Simulation summary

EAM (force field) predicts that Mg2NiAu3 (R-3m, #166) has a shear modulus (Hill average) of 35.42 GPa, a Young's modulus (Hill average) of 96.13 GPa, an elastic constant C11 of 169.8 GPa, an elastic constant C12 of 94.74 GPa, an elastic constant C13 of 83.36 GPa and an elastic constant C33 of 151.2 GPa.
DFT (PBEsol) gives orthorhombic potassium cyanide (Pmmn, #59) (+6.75% shear strain between [001] and [100]) (remark: without LO-TO splitting) a top optical phonon of 2095 cm-1.
DFT (r2SCAN) gives rock-salt sodium bromide a hole mass (harmonic mean over directions) of 1.041 m_e.
MACE-MPA-0 (machine-learned potential) gives MgMnP (P4/nmm, #129) a lowest optical phonon at the zone centre (negative if imaginary) of 164.3 cm⁻¹.
DFT (r2SCAN) gives PbCdSTe (R3m, #160) a lowest optical phonon at the zone centre (negative if imaginary) of 40.30 cm⁻¹.
PBEsol+DMFT gives Ta2WVS8 (Pmm2) a largest lasting moment of a d shell in the paramagnet of 0.853 μB, a largest instantaneous moment of a d shell of 1.939 μB and a mass enhancement of the quasiparticles of 1.543.
HISS+SOC gives In4LiI5 (R-3m) a volume of 39.4 Å³/atom.
B1WC predicts that gurimite (barium orthovanadate) has a calculated smallest direct gap of 5.419 eV. In the lab, Ba3V2O8 (R-3m) shows a band gap of 3.57 eV (powder, UV-vis diffuse reflectance).